Ga6AlAs7 (space group #160) | r2SCAN meta-GGA | cell volume per atom: 22.8 Å3/atom
Mn2O2(SO4) (space group #160) | r²SCAN+U | cell volume per atom: 13.8 Å3/atom
Ca3ZnCoO6 (space group Cc) | r²SCAN+U | cell volume per atom: 12.2 Å3/atom
MoMn3As3 (space group #12) | r²SCAN+rVV10 | cell volume per atom: 16.5 Å3/atom
TiTa2WReB4C3 (space group #156) | r2SCAN meta-GGA | cell volume per atom: 9.7 Å3/atom
CaAl2Se4 (space group #166) | r2SCAN meta-GGA | cell volume per atom: 26.4 Å3/atom
TiFe2Zn (space group #225) | r2SCAN meta-GGA | cell volume per atom: 13.4 Å3/atom
MnTiTe2 (space group Pnnm) | r²SCAN+rVV10 | cell volume per atom: 23.7 Å3/atom
Sr2CrRuO6 (space group #186) | r2SCAN meta-GGA | cell volume per atom: 12.3 Å3/atom
Y2NiSnSe6 (space group #14) | r2SCAN meta-GGA | cell volume per atom: 22.8 Å3/atom
Sr2RhSe3F (space group #7) | r2SCAN meta-GGA | cell volume per atom: 23.6 Å3/atom
Hf3V2C2 (space group #139) | r2SCAN meta-GGA | cell volume per atom: 14.9 Å3/atom
YAgTa2Te6 (space group #11) | r²SCAN+rVV10 | cell volume per atom: 27.1 Å3/atom
InHf3N5 (space group C2/m) | r2SCAN meta-GGA | cell volume per atom: 13.4 Å3/atom
IrAsO5 (space group #19) | r²SCAN+rVV10 | cell volume per atom: 12.2 Å3/atom
triiron tetraoxide (Fe3O4) (space group #51) | r²SCAN+U | cell volume per atom: 11.0 Å3/atom [lab value: Fe3O4 (Fd-3m): volume 10.51 Å³/atom (14 K, diffraction)]